Simulation summary

When hexagonal S1 Se1 V1 [P-6m2] ((0001)-plane biaxial strain: +1%) is calculated with PBE+D3(BJ), the D(E) averaged from about 0.2 eV below to about 0.2 eV above EF is 0.462 states/eV per atom, the spin polarization near EF is -33.81 %, the largest local spin magnetic moment μ_spin is 0.801 μB, the energy relative to the unstrained structure is 1.813 meV/atom and the mean in-plane normal stress in the tension-positive convention is 1.907 GPa.

We ran PBEsol on a free-standing 2D crystal of Bi1 Cl1 Te1 (uniaxial strain εxx = -0.8%, x ∥ shortest lattice vector) (remark: doubtful) and found that its ionization potential is 5.8 eV.

When hexagonal C1 Li6 Se1 [P-6m2] is calculated with PBEsol (remark: doubtful), the mean atomic volume is 13 Å³ per atom.

We ran PBEsol on Heusler TiCo2Sn (at 4.5 GPa) and found that its mean carrier speed at the Fermi energy is 2.900 10⁵ m/s and its largest local spin magnetic moment μ_spin is 1.007 μB. Experiment gives TiCo2Sn (Fm-3m) at ambient pressure an ordered moment of 1.03 μB (for Co, Moment per Co).

We ran MACE-MPA-0 (machine-learned potential) on tetragonal Ba1 Ca1 O6 Sn2 [P4/mmm] (remark: without LO-TO splitting) and found that its highest-frequency Γ mode without LO–TO splitting is 746 cm⁻¹.

We ran SCAN on CsPbCl2Br [P4/mmm] (-3% uniaxial strain along [100], other dimensions held) and found that its hole effective mass (harmonic mean over directions) is 0.161 m0.

When B2 AuCd is calculated with LDA, the mean atomic volume is 18 Å³ per atom. Measurements on AuCd (Pm-3m) find a volume of 18.30 Å³/atom (diffraction).

We ran r2SCAN on MgLaLuO4 [I4mm] and found that its theoretical min. direct gap is 3.467 eV.

We ran PBEsol on tetragonal Lu1 O4 Ta1 [P-4m2] (at 3 GPa) and found that its lattice parameter a is 3.514 Å, its density ρ is 10.88 g/cc, its minimum distance from O to its nearest neighbors is 2.011 Å and its relative volume change is -1.454 %. As measured, Lu1 O4 Ta1 (phase not stated) at ambient pressure has a density of 9.75 g/cm³.

When orthorhombic S2 V1 [Pnnm] is calculated with AM05, the D(E) averaged from about 0.2 eV below to about 0.2 eV above EF is 0.593 states/eV per atom, the spin polarization near EF is 38.04 % and the largest local spin magnetic moment μ_spin is 0.876 μB.

When SnPt2S6 [P-3m1] is calculated with PET-OMat-S+D3(BJ) (machine-learned potential), the lowest zone-centre optic mode frequency (negative when imaginary) is 34.21 cm⁻¹.

We ran GFN1-xTB (tight binding) on trigonal Al1 As4 Ga3 [P3m1] and found that its mean atomic volume is 23 Å³ per atom.

We ran PET-OMAD-S (machine-learned potential) on LiTaSe3 [R-3c] and found that its mean atomic volume is 22 Å³ per atom.

When rock-salt TiN [Fm-3m] is calculated with TPSS (remark: without LO-TO splitting), the highest-frequency Γ mode without LO–TO splitting is 542 cm⁻¹.

When tetragonal Hf1 O9 Pb3 Sn2 [P4/mmm] (at 2.5 GPa) is calculated with HSE06@PBE, the theoretical min. direct gap is 3.919 eV.

When Zr2FeCu3 [R-3m] is calculated with PBEsol (remark: doubtful), the theoretical VBM–CBM gap is 0.0 eV.

When orthorhombic Hf2 Na1 O6 Sc1 [Amm2] is calculated with r2SCAN, the density ρ is 6.420 g/cc, the mean nearest-neighbour distance is 2.033 Å, the lattice parameter a is 8.101 Å, the unit cell dimension b is 5.600 Å, the unit cell dimension c is 5.940 Å and the avg. NN distance at the Na site (20 neighbors) is 3.246 Å.

When monoclinic Ge3 Si13 [Cm] is calculated with PBE, the mean atomic volume is 21 Å³ per atom.

We ran PBE on trigonal Al1 Ga1 P2 [P3m1] (+1.5% uniaxial deformation along [11-20]) and found that its lattice parameter a is 3.885 Å, its unit cell dimension c is 12.75 Å, its density ρ is 3.133 g/cc, its mean nearest-neighbour distance is 2.382 Å, its minimum distance from Al to its nearest neighbors is 2.380 Å and its longest center-to-vertex distance in the Al coordination polyhedron is 2.392 Å.

When tetragonal Cs1 F6 Rb2 Sc1 [I4/m] ((110)-plane biaxial strain: +1.2%) is calculated with LDA, the theoretical VBM–CBM gap is 5.7 eV.

When NaLaZr2O6 [P4/mmm] (on the lattice of NaLaTi2O6) is calculated with PBE (remark: doubtful), the hole effective mass (harmonic mean over directions) is 0.751 m0.

We ran PBE on a sheet of MnPS3 (+0.75% biaxial strain in its plane) and found that its net magnetization is 1.0 μ_B/atom.

We ran LDA on trigonal Mo1 Sn1 Te4 [P3m1] (at 4 GPa) and found that its D(E) averaged from about 0.2 eV below to about 0.2 eV above EF is 0.640 states/eV per atom.

When a free-standing 2D crystal of Ga1 Se1 (+1.5% uniaxial strain along the shortest lattice vector, other dimensions fixed) is calculated with LDA, the theoretical VBM–CBM gap is 1.9 eV.